First-principles data

At the DFT-r2SCAN level, the (310) surface of Ag24TaO4(PO4)7 in I23 (remark: perhaps lowered by a distortion) shows a surface energy of 0.6 J/m2.
According to DFT-r2SCAN, the (1 0 0) MoIr5Pt3 surface in #132 has a surface energy of 2.2 J/m2.
According to DFT-r2SCAN, the (0 1 1) RuIrSiP surface in #14 has a surface energy of 1.8 J/m2.
At the DFT-r2SCAN level, the (3 2 1) A15 Ti3Pt surface shows a surface energy of 2.2 J/m2.
According to r2SCAN+rVV10, the (4 0 1) Ba8Ga3 surface in #12 has a surface energy of 0.5 J/m2.
At the band alignment (HSE06, as a correction to r2SCAN+rVV10) level, the (0 1 0) LiCuSiS3 surface in #9 (against: water) (remark: a learned potential puts a cut that couldn't be used 0.08 J/m² lower) shows a margin for making hydrogen at pH 7 by HSE06 of 1.10 eV, a margin for making oxygen at pH 7 by HSE06 of 0.82 eV and a limiting margin for splitting neutral water by HSE06 at the most stable face of 0.82 eV.
According to DFT-r2SCAN, Co3Ge in #225 has a theoretical band gap of 0.0 eV.
At the r2SCAN+rVV10 level, Pa2GeSe in I41/amd shows a net moment of 0.0 μB/atom.
According to RPBE, Y11HfGe6Se6 in #5 has an adsorption energy of H by RPBE of 0.17 eV.
At the r2SCAN, against HSE06's band edges level, Ca on Y's site in La5Y5Th5H4O20F6 in Cm shows a defect's acceptor level, above the valence-band top of 1.02 eV and a defect's deepest level, from the nearer band edge of 1.02 eV.
At the DFT-HSE06 level, Mg2HfSn3I14 in P1 shows an energy of formation of -0.8 eV/atom.
At the DFT-r2SCAN level, neutral V_Zn in Ni2Zn14Si17P31 in #3 shows a change of the net moment by a vacancy of 0.13 μB.
At the DFT-HSE06 level, Be8Se3S5 in P3m1 (anion: S) shows an energy of hydrolysis to H2S of -1.18 eV per H₂O.
At the DFT-r2SCAN level, LaNb3O9 in #33 shows an energy of formation of -3.1 eV/atom.
At the r2SCAN+rVV10 level, Be2V2O7 in P-1 shows a bulk modulus of 126 GPa.
According to DFT-r2SCAN, tetragonal Ta5Si3 has a volume of 16 Å³/atom. As measured, Ta5Si3 (I4/mcm) has a volume of 15.44 Å³/atom (diffraction).
According to DFT-r2SCAN, Sc4Ti2C4NBr in P-3m1 has an energy of formation of -1.1 eV/atom.
According to r2SCAN+rVV10, Sc2HfPt3SnSb2 in #119 has a bulk modulus of 136 GPa.
At the DFT-r2SCAN level, Zr16Cd5Ga5N8 in #160 shows a volume of 17 Å³/atom.
According to DFT-r2SCAN, the (1 0 1) Sc3Ni surface in #62 (NSP calculation) has a work function of 3.1 eV.
At the DFT-r2SCAN level, Hf5Ti2N8 in #65 shows a volume of 12 Å³/atom.
At the DFT-r2SCAN level, CsSc3Rh2Sn in #139 shows a density of 5.57 g/cm³, a cohesive energy of 4.57 eV/atom and a states at Fermi level of 0.448 per eV per atom.
According to r2SCAN+rVV10, for its lowest face, Hf6Ga3Ge6SiTe2 in #119 has a surface energy of 0.31 J/m² and a work function of 4.90 eV.
At the r2SCAN0 level, Cs15Ca16VI16Br32 in Cm shows a density of 3.84 g/cm³.